compound; space group; method; remark; result; experiment
Sr2Cu3Ga5; Ibam; r²SCAN, from the optical spectrum; -; plasma energy of the free electrons 4.63 eV; -
Y₃Ge₄ (010) surface; Cmcm, #63; r2SCAN; -; surface energy 0.93 J/m²; -
Bi2InTe4; R-3m; r²SCAN+rVV10; -; bulk modulus 33 GPa; -
Ag3AuTe2; I4132; r²SCAN0; -; "computed least direct gap 1.47 eV; computed band gap with spin-orbit coupling 1.40 eV; density 8.90 g/cm³; energy above competing phases -18 meV/atom"; band gap 0.58 eV (cubic petzite, powder, 300 K, UV-Vis-NIR diffuse reflectance), density 9.214 g/cm³ (petzite, cubic, 298 K, X-ray density)
CaMgSiO₄ olivine (100) surface; -; r2SCAN; -; ionization potential 3.95 eV; -
AgMg2AlS4; I-42m; r²SCAN+rVV10; -; bulk modulus 66 GPa; -
TaWB₂; Amm2, #38; r²SCAN, from the Fermi surface; -; mean plasma frequency 6.36 eV; -
La2BiO2; I4/mmm; r2SCAN; -; "width of the clear window above the lowest plasmon 0.62 eV; width of the hyperbolic range of photon energy 1.66 eV; chroma C* 29; lightness L* 45.1; redness a* 27; yellowness b* -11"; -
In2V2O7; C2/m; r²SCAN+U; without LO-TO splitting; highest zone-center phonon frequency 791 cm⁻¹; -
double perovskite Ba₂MnWO₆; -; r²SCAN+U, Reuss's bound at 300 K; -; Reuss bulk modulus at 300 K by r2SCAN+U 128.7 GPa; -
NaCd₃O₄ (310) surface; Pm3̄m, #221; r2SCAN; -; surface energy 0.90 J/m²; -
Na₁₂LiIn₆; R3̄, #148; r²SCAN+rVV10; -; formation energy -0.15 eV per atom; -
NiGe(BO₃)₂; R3̄, #148; r²SCAN+U; -; "free path beyond which half of the heat is carried at 300 K by the Boltzmann equation in r2SCAN+U 57.9 nm; share of the heat-carrying phonons' scattering that is by four-phonon collisions at 300 K by the Boltzmann equation in r2SCAN+U 3.0 %"; -
L12 Ni₃Sn; -; r2SCAN; -; net magnetic moment 0.00 μB per atom; -
In₃AlO₆; Ia3̄, #206; r2SCAN; -; bulk modulus 181 GPa; -
MgB₂O₄; C2/c, #15; Boltzmann equation in the hybrid HSE06; -; "share of the lattice thermal conductivity that is tunnelling between modes at 300 K by the Boltzmann equation in HSE06 2.64 %; ratio of the best direction's lattice thermal conductivity to the worst's at 300 K by the Boltzmann equation in HSE06 2.52; lattice thermal conductivity in its worst direction at 300 K by the Boltzmann equation in HSE06 11.32 W/(m K); mean width of the phonons, as a share of their frequency, at 300 K by the Boltzmann equation in HSE06 0.95 %; mean lattice thermal conductivity in HSE06 at 300 K 19.3 W/(m K)"; -